{"compound": "SrPbTiSnO6", "space_group": "Pmmm", "system": "at 2.5 GPa", "method": "r²SCAN", "lattice constant a [Å]": 3.997, "lattice constant b [Å]": 5.617, "lattice constant c [Å]": 5.633, "density [g/cm³]": 7.318, "mean distance to the nearest neighbour [Å]": 2.132, "mean distance from the Pb site to its 12 nearest neighbours [Å]": 2.828}
{"compound": "chalcopyrite CuGaSe2", "space_group": "I-42d", "system": "-1.6% biaxial strain in the (001) plane", "method": "GGA-PBEsol", "strain normal to the (001) plane [%]": 1.953}
{"compound": "Ta4B3", "space_group": "R3m", "method": "r²SCAN", "remark": "doubtful: it includes the strain energy of another functional's geometry", "formation energy [eV per atom]": -0.54}
{"compound": "InSbS3", "space_group": "C2/m", "method": "HSE03", "computed band gap [eV]": 0.00}
{"compound": "InGaSeTe", "space_group": "Cm", "method": "GGA-PBEsol", "density of states within about 0.4 eV of the Fermi level [states/eV per atom]": 0.404}
{"compound": "WSnO4", "space_group": "Pnna", "system": "+1.2% biaxial strain in the (010) plane", "method": "HSE06@PBE", "computed smallest direct gap [eV]": 2.443, "experiment": "unstrained WSnO4 (β, P213): optical gap 2.91 eV (powder, microcubes)"}
{"compound": "zircon-type HfSiO4", "system": "+2.25% shear strain between [100] and [001]", "method": "r²SCAN", "computed smallest direct gap [eV]": 6.354}
{"compound": "Ta7NbC8", "space_group": "C2/m", "method": "PET-OMat-S (machine-learned potential)", "volume [Å³ per atom]": 11.3}
{"compound": "CdCl2-type NiCl2", "space_group": "R-3m", "method": "DFT-LDA", "computed band gap [eV]": 0.57, "experiment": "band gap 4.7 eV"}
{"compound": "MnGa4", "space_group": "Im-3m", "system": "+3% uniaxial strain along [111], other dimensions held", "method": "GGA-PBE", "mean distance to the nearest neighbour [Å]": 2.453, "shortest distance from Mn to its first shell of neighbours [Å]": 2.440, "longest distance from Mn to its first shell of neighbours [Å]": 2.505}
{"compound": "Ag3Cu2NiSn2", "space_group": "Amm2", "system": "-2.25% biaxial strain in the (010) plane", "method": "GGA-PBEsol", "volume [Å³ per atom]": 15.7}
{"compound": "Sn2Si3", "space_group": "Cm", "system": "+1% biaxial strain in the (001) plane", "method": "r²SCAN", "computed band gap [eV]": 0.43}
{"compound": "Ge3Si3N8", "space_group": "R-3m", "method": "GGA-PBE", "computed band gap [eV]": 1.66}
{"compound": "vacancy-ordered double perovskite Rb2SnCl6", "space_group": "Fm-3m", "system": "-3% uniaxial strain along [110]", "method": "r²SCAN", "remark": "without LO-TO splitting", "highest zone-center phonon [cm⁻¹]": 313, "experiment": "Rb2SnCl6 (Fm-3m): highest zone-centre phonon 318 cm⁻¹ (at room temperature, by Raman spectroscopy, on small crystals)"}
{"compound": "Y2GeSiO7", "space_group": "Cm", "system": "+3% uniaxial strain along [001], other dimensions held", "method": "GGA-PBE", "electron effective mass [electron masses]": 0.50}
{"compound": "CsFe4O5F", "space_group": "C2/m", "method": "PBE+U", "magnetic moment [μB per atom]": 0.00}
{"compound": "TiO2", "space_group": "P42/nmc", "system": "on the lattice of HfO2", "method": "r²SCAN", "computed smallest direct gap [eV]": 2.543, "experiment": "unstrained TiO2 (anatase, I41/amd): smallest direct gap 3.98 eV (experiment quoted from earlier work)"}
{"compound": "W2TiMoSe8", "space_group": "Pmm2", "system": "+2% biaxial strain in the (010) plane", "method": "r2SCAN+D3(BJ)", "longest distance from W to its first shell of neighbours [Å]": 2.549, "strain normal to the (010) plane [%]": -0.836}
{"compound": "CsRbPb2I6", "space_group": "P4/mmm", "method": "DFT-LDA", "electron effective mass [electron masses]": 0.15}
{"compound": "ZnIn", "space_group": "C2/m", "method": "PET-OMAD-S (machine-learned potential)", "shear modulus (Hill average) [GPa]": 14.15, "Young's modulus (Hill average) [GPa]": 38.93, "Poisson's ratio (Hill average)": 0.376, "longitudinal speed of sound in a polycrystal [km/s]": 3.107, "transverse speed of sound in a polycrystal [km/s]": 1.385, "elastic Debye temperature [K]": 170.6}
{"compound": "Mn2HgTe3", "space_group": "I-4m2", "method": "GGA-PBEsol", "remark": "not the ground state", "volume [Å³ per atom]": 31.6}
{"compound": "Be2Si", "space_group": "Fm-3m", "system": "-0.5% biaxial strain in the (001) plane", "method": "r²SCAN", "density of states within about 0.2 eV of the Fermi level [states/eV per atom]": 0.121, "energy relative to the unstrained cell [meV/atom]": 0.255, "mean in-plane stress, positive in tension [GPa]": -0.717}
{"compound": "WMo3Se5Te3", "space_group": "P3m1", "method": "rev-vdW-DF2", "lattice constant a [Å]": 3.389, "lattice constant c [Å]": 26.82, "density [g/cm³]": 7.775, "mean distance to the nearest neighbour [Å]": 2.595}
{"compound": "NiCu2Zn", "space_group": "P4/mmm", "system": "-3% uniaxial strain along [001]", "method": "PET-OMAD-S (machine-learned potential)", "energy relative to the unstrained cell [meV/atom]": 3.503, "uniaxial stress, positive in tension [GPa]": -3.102}